We ran r²SCAN on tetragonal AlTi2Nb2N5 (space group I4/mmm, No. 139) and found that its formation energy is -1.5 eV per atom.
When tetragonal CaZn9Al2 (space group I41/amd, No. 141) is calculated with r²SCAN, the volume is 16 Å³ per atom.
When orthorhombic ThZr2Pd (space group Cmcm, No. 63) is calculated with r²SCAN, the spin polarisation of the current, negative for the minority spin is 0.00 %, the lowest plasma frequency of any direction is 2.48 eV, the highest plasma frequency of any direction is 4.14 eV, the resistivity times mean free path is 13.5 10⁻¹⁶ Ω m², the resistivity times mean free path, along the best axis is 9.5 10⁻¹⁶ Ω m² and the resistivity times mean free path, along the worst axis is 24.8 10⁻¹⁶ Ω m².
When monoclinic LiMg11HgAu5Al6O24 (space group P2/m, No. 10) is calculated with r2SCAN+rVV10, the formation energy is -2.5 eV per atom.
We ran r2SCAN+U on orthorhombic CuBO3 (space group Pnma, No. 62) and found that its formation energy is -1.5 eV per atom.
We ran r²SCAN on trigonal Ag2CrF6 (space group P321, No. 150) and found that its density is 4.92 g/cm³, its energy above competing phases is -14 meV/atom and its cohesive energy is 3.72 eV/atom.
We ran DFT-LDA on tetragonal NaPt2Si2 (space group I4/mmm, No. 139) and found that its bulk modulus is 112 GPa.
We ran r²SCAN on hexagonal MgCuSi (space group P63/mmc, No. 194) and found that its formation energy is -0.1 eV per atom.
When tetragonal CaSn4Te5 (space group I4/m, No. 87) (temperature: 300) is calculated with r2SCAN+rVV10, the lattice thermal conductivity along c at 300 K by the Boltzmann equation in r2SCAN is 1.78 W/(m K).
When cubic Tl2BiSb (space group Fm-3m, No. 225) is calculated with r²SCAN, the volume is 30 Å³ per atom.
We ran r2SCAN+U on Ni3PdPt2O9 (space group P-3) and found that its largest atomic moment is 1.66 μB, its magnetisation is 0.00 T and its lead of parallel spins over the best other order is -4 meV per magnetic atom.
When rhombohedral GeSiTe3 (space group R-3, No. 148) is calculated with r2SCAN+D4, the volume is 29 Å³ per atom.
When monoclinic Ag3AuSb4Te4 (space group Pc, No. 7) (temperature: 600, bands: hse06, carriers: holes, doping: 19) is calculated with strained cells' stresses (r2SCAN+rVV10), the longitudinal modulus, as AMSET was given it is 60 GPa.
We ran r2SCAN+rVV10 on hexagonal magnesium polonide (MgPo) (space group P63mc, No. 186) and found that its volume is 36 Å³ per atom.
When tetragonal PdPtS2 (space group P42/m, No. 84) is calculated with r²SCAN, the volume is 17 Å³ per atom.
When monoclinic silica (SiO2) (space group C2/m, No. 12) is calculated with HSE, the calculated least direct gap is 7.63 eV. Experiment gives SiO2 (P42/mnm) an optical gap of 8.75 eV (single crystal, 290 K, optical absorption threshold).
We ran r2SCAN, at 300 K with vibrations on Rb3KLi2Fe2F12 (space group R3m) and found that its volume at 300 K with vibrations by r2SCAN is 14.49 Å³ per atom.
We ran r²SCAN on cubic NbPtGa (space group F-43m, No. 216) and found that its calculated band gap is 0.7 eV.
We ran r2SCAN+rVV10 on monoclinic PbSnS2 (space group P21/c, No. 14) and found that its bulk modulus is 37 GPa.
We ran r²SCAN on trigonal Pb3BiNiNb3O13 (space group P31, No. 144) and found that its net magnetic moment is 0.0 μB per atom.
When Nd3Th (space group R-3m) is calculated with r2SCAN with the coupling to phonons, the Sommerfeld coefficient γ in r2SCAN is 26.47 mJ/(mol K²).
When monoclinic RhTe3 (space group P21/c, No. 14) is calculated with r2SCAN+rVV10, the volume is 26 Å³ per atom.
When monoclinic copper germanium sulfide (space group Cc, No. 9) is calculated with perturbation theory (r2SCAN), the electronic permittivity, as AMSET was given it is 11.5.
We ran Boltzmann equation in r2SCAN+rVV10 on orthorhombic BiIrSe3 (space group Pnma, No. 62) (temperature: 300) and found that its mean lattice thermal conductivity at 300 K by the Boltzmann equation in r2SCAN is 4.09 W/(m K), its lattice thermal conductivity in its worst direction at 300 K by the Boltzmann equation in r2SCAN is 1.93 W/(m K), its ratio of the best direction's lattice thermal conductivity to the worst's at 300 K by the Boltzmann equation in r2SCAN is 4.31, its mean width of the phonons, as a share of their frequency, at 300 K by the Boltzmann equation in r2SCAN is 0.70 % and its share of the lattice thermal conductivity that is tunnelling between modes at 300 K by the Boltzmann equation in r2SCAN is 2.28 %.